Calculated properties

At the PBEsol level, Y2In3Ga3N8 (P3m1) (remark: without LO-TO splitting) shows a maximum zone-center phonon frequency (no LO-TO splitting) of 701 1/cm.

At the r2SCAN level, rhombohedral YGaCO (R-3m, No. 166) (-3% uniaxial strain along [1-100]) shows a lattice parameter c of 31.61 Å, a D_calc of 5.769 g/cm3, an average nearest-neighbour interatomic distance of 2.073 Å, a minimum first-shell coordination distance d_min of O of 1.929 Å, a longest O–neighbour distance in the first coordination sphere of 1.929 Å and a strain averaged over the two transverse directions of 0.726 %.

According to r2SCAN, monoclinic LuSbI6 (C2, No. 5) (remark: doubtful: it includes the strain energy of another functional's geometry) has an enthalpy of formation of -1.17 eV atom⁻¹.

According to PBEsol+D3(BJ), tetragonal PbHg2ZnTe4 (P-4m2, No. 115) has a theoretical E_g of 0.40 eV.

According to HSE12, cubic RhNiIn2 (Fm-3m, No. 225) has a theoretical E_g of 0.00 eV.

At the HSE06 level, wurtzite BAs shows a theoretical E_g of 1.78 eV. As measured, BAs (cubic (zinc blende), F-43m) has a band gap of 1.82 eV (single crystal, 300 K, UV-visible absorption).

According to WC, orthorhombic Al4NP2As (Pmm2, No. 25) (+1% uniaxial strain along [001], other dimensions held) has a theoretical direct band gap of 0.730 eV.

At the SOGGA level, SrAgF4 (I4/mcm) (remark: doubtful: it includes the strain energy of another functional's geometry) shows an enthalpy of formation of -2.47 eV atom⁻¹.

According to WC, tetragonal MgAlNS (P4/mmm, No. 123) (remark: doubtful: the gap is so narrow that the bands may be inverted) has a CBM effective mass of 0.07 m0.

According to HSE06, tetragonal FeRh2In (P4/mmm, No. 123) (at 3 GPa) (remark: without LO-TO splitting) has a maximum zone-center phonon frequency (no LO-TO splitting) of 265 1/cm.

According to PBEsol, trigonal SrTa2S6 (P-31m, No. 162) has a theoretical E_g of 1.25 eV.

According to r2SCAN, Ag4NiAu (P4/mmm) has a density of states within about 0.2 eV of the Fermi energy of 0.426 states/eV per atom.

According to HSE06, hexagonal AuZnIn2 (P63/mmc, No. 194) has an enthalpy of formation of -0.06 eV atom⁻¹.

According to PBEsol, monoclinic ordered InP0.4As0.6 (Cm, No. 8) (at 6 GPa) has a mean atomic volume of 24.9 Å3/atom.

According to HSE06, RbLiCl2 (P4/nmm) has a theoretical direct band gap of 6.482 eV.

At the r2SCAN level, rhombohedral Zn2CdTeO6 (R3, No. 146) shows an enthalpy of formation of -1.39 eV atom⁻¹.

According to PET-OMat-S (machine-learned potential), Sc4AsSe3 (Cmmm) (+2% biaxial strain in the (001) plane) has a frequency of the lowest Γ-point optical mode (negative values denote imaginary frequencies) of 72.77 1/cm.

At the r2SCAN level, AcGaF6 (R-3m) (at 16 GPa) (remark: without LO-TO splitting) shows a maximum zone-center phonon frequency (no LO-TO splitting) of 666 1/cm.

At the r2SCAN level, tetragonal Hf3Au2 (I4/mmm, No. 139) shows a theoretical E_g of 0.00 eV.

According to N12, tetragonal NaAlSe2 (I-42d, No. 122) has an enthalpy of formation of -0.91 eV atom⁻¹.

According to SevenNet-0 (machine-learned potential), tetragonal ZnAlBSe4 (I-4, No. 82) (remark: without LO-TO splitting) has a maximum zone-center phonon frequency (no LO-TO splitting) of 543 1/cm.

According to r2SCAN, tetragonal La2Pd2PSbO2 (P4mm, No. 99) (remark: without LO-TO splitting) has a maximum zone-center phonon frequency (no LO-TO splitting) of 385 1/cm.

According to r2SCAN, tetragonal ordered Sr0.5Ca0.5Te (P4/mmm, No. 123) has a frequency of the lowest Γ-point optical mode (negative values denote imaginary frequencies) of 51.75 1/cm, an average lattice thermal conductivity at 300 K of 6.843 W/(m K), a κ_lat ⊥ c at 300 K of 6.951 W/(m K), a c-axis phonon thermal conductivity κ_ph at T = 300 K of 6.626 W/(m K) and an isotopically pure lattice thermal conductivity κ_pure at 300 K, averaged over x, y and z of 6.994 W/(m K).

At the PBEsol level, orthorhombic NiSn (Cmcm, No. 63) shows a density of states within about 0.2 eV of the Fermi energy of 0.483 states/eV per atom and an average band velocity magnitude at E_F of 6.314 10⁵ m/s.

At the optPBE-vdW level, orthorhombic Zr2VGaN (Cmc21, No. 36) shows a density of states within about 0.4 eV of the Fermi energy of 0.635 states/eV per atom and a formation energy referenced to the Cmcm phases of Zr3GaN and V3GaN of 78.17 meV per atom.

At the LDA level, tetragonal FeIr2Rh (I-4m2, No. 119) (at 2 GPa) shows a net magnetic moment μ of 0.40 μB/atom.

At the MACE-MPA-0+D3(BJ) (machine-learned potential) level, monoclinic ThSe2Cl2 (C2/m, No. 12) (+1.5% biaxial strain in the (001) plane) shows a frequency of the lowest Γ-point optical mode (negative values denote imaginary frequencies) of 49.28 1/cm.

According to MS0, monoclinic FePt2Ni (C2/m, No. 12) has a net magnetic moment μ of 1.25 μB/atom.

At the PBEsol level, triclinic ordered CaBr0.5Cl3.5 (P1, No. 1) shows a bulk elastic modulus of 15 GPa.

At the HSE06 level, GdTaO4 (P2/c) (remark: without LO-TO splitting) shows a maximum zone-center phonon frequency (no LO-TO splitting) of 820 1/cm.

At the r2SCAN level, monoclinic AgNb3O8 (C2/c, No. 15) shows an enthalpy of formation of -2.56 eV atom⁻¹.

At the HISS level, orthorhombic Zr2TaC3 (Immm, No. 71) shows a density of states within about 0.2 eV of the Fermi energy of 0.175 states/eV per atom.